Crystal  Symmetry  Case  Functional  Remark  Result  measured
tetragonal MgYAgAu  I4/mmm, no. 139  -  HSEsol  -  cell volume per atom 20.3 Å^3/atom  -
tetragonal CaRuSn  P4/nmm, no. 129  -  PBEsol  doubtful  phonon resistivity ρph perpendicular to c at T = 300 K 40.77 micro-ohm cm; e-ph resistivity at 300 K (I ∥ c) 131.1 micro-ohm cm; total EPC strength λ 0.219; electron mean free path at 300 K 8.857 nm  -
YInGaAlAs4  Pm  -  r²SCAN  -  computed minimum direct energy gap 1.007 eV  -
orthorhombic CsBaBr₃  Pnma, no. 62  -  PBEsol  -  heat of formation -2.20 eV/atom  -
Ta8Si3C  P-3m1  -  r²SCAN  -  computed E_gap 0.00 eV  -
monoclinic Rb₂YScS₄  P2/m, no. 10  -  vdW-DF2  -  aggregate shear-wave velocity VS 2.918 km s⁻¹; Debye temperature from elastic constants 319.9 K  -
orthorhombic PdSb₂  Pnnm, no. 58  -  optB86b-vdW  -  cell volume per atom 24.0 Å^3/atom  PdSb2 (Pa-3): volume 22.45 Å³/atom (diffraction)
rhombohedral NiSnF₆  R3̄, no. 148  at p = 5 GPa  r2SCAN+rVV10  -  cell volume per atom 11.3 Å^3/atom  NiSnF6 (R-3) at ambient pressure: volume 13.18 Å³/atom (diffraction)
tetragonal Cu₄TiTe₄  I4̄2m, no. 121  -  PET-OMAD-S (machine-learned potential)  -  compression modulus 59 GPa  -
orthorhombic Au₂TeSe  Cmc2₁, no. 36  -  HSE06  doubtful: it relaxed to a cell whose proportions differ from the given one's by over 8%  cell volume per atom 26.0 Å^3/atom  -
trigonal Sn₂TiS₂Se₄  P3̄m1, no. 164  under biaxial strain of -1.5% in the (0001) plane  r2SCAN+D3(BJ)  without LO-TO splitting  top zone-centre optical mode 327 cm^-1  -
Mo4S5Se3  Cm  -  GFN1-xTB (tight binding)  doubtful: it relaxed to a cell whose proportions differ from the given one's by over 8%  computed minimum direct energy gap 1.100 eV  -